{"compound": "ScBAs2", "space_group": "Cm", "system": "neutral Sc vacancy (12-fold site), 36-atom cell", "method": "PBE", "density of states within about 0.4 eV of the Fermi level [states/eV per atom]": 0.333}
{"compound": "Sb3GaSe4Te2", "system": "Te_Sb⁰ defect (next to 6 Se) in a sheet, supercell size: 20 atoms, reference: pure elements", "method": "r²SCAN", "defect formation energy [eV]": 1.33}
{"compound": "zinc-blende BeS", "system": "(110) surface plane, film thickness 10.3 Å", "method": "WC", "ionization potential [eV]": 6.47}
{"compound": "ordered W0.75Mo0.25S2", "space_group": "P-6m2", "method": "HSE06", "theoretical widest gap near the Fermi level [eV]": 1.402, "theoretical gap between filled and empty levels [eV]": 1.402, "experimental value": "W0.75Mo0.25S2 (alloy, P63/mmc): band gap = 2.27 eV (1 layer, 300 K, scanning tunnelling spectroscopy)"}